Simulation summary

At the SCAN0 level, KHgN₃O₆ (space group R3) shows a calculated energy band gap of 3.9 eV.
According to PET-OMat-S (machine-learned potential), Ba2CoSeO6 (space group Fm-3m) has a B_0 of 126 GPa.
At the r²SCAN level, Rh₈Ge (space group I4/mmm) (+1.5% biaxial strain in the (110) plane) shows a cell volume per atom of 14 Å³/atom.
According to DSH, MgSc2SiSe6 (space group R-3) has a calculated minimum direct band gap of 1.402 eV.
According to PBEsol, V₄InAlC₂ (space group P-6m2) (at 6 GPa) has an average DOS within approximately ±0.2 eV of the Fermi level of 0.578 states/eV per atom.
According to MACE-MPA-0 (machine-learned potential), CaFeOS (space group Cmc2₁) (remark: doubtful: it relaxed to a cell whose proportions differ from the given one's by over 8%) has a Debye temperature from elastic constants of 336.4 K.
According to LDA, TiV4Pt3 (space group Cmmm) has an average DOS within approximately ±0.2 eV of the Fermi level of 1.125 states/eV per atom.
At the HSE06 level, Ag₃AsO₄ (space group P-43n) (-1% biaxial strain in the (001) plane) (remark: doubtful) shows a calculated minimum direct band gap of 1.292 eV. As measured, unstrained Ag3AsO4 (P-43n) has a band gap of 1.6 eV (powder).